tantalum pentoxide in C2/m, #12; r2SCAN+D3(BJ)-ATM+SOC (remark: doubtful: a label or description may not fit the structure that was computed); computed direct band gap 3.743 eV [experimental value: Ta2O5 (Amm2): band gap 4.0 eV (powder, diffuse reflectance)]
GaZrSc in I4mm, #107; HSE06 hybrid DFT (remark: without LO-TO splitting); highest optical phonon frequency at Γ 241 1/cm
CdZrZnSn in Pmmm; PET-MAD-S 1.6 (machine-learned potential); B_0 87 GPa
Mg₂KRbP₂ in P4mm, #99; PBEsol on HSE06 bands + SOC; mean mobility of electrons over crystal directions at 300 K 228.7 cm2/V·s; ab-plane electron mobility μ_e at T = 300 K 247.6 cm2/V·s; electron mobility parallel to c at 300 K 190.9 cm2/V·s; Tr(μ_h)/3 at T = 300 K 14.31 cm2/V·s; hole mobility perpendicular to the c axis at 300 K 19.91 cm2/V·s; c-axis hole mobility at 300 K 3.121 cm2/V·s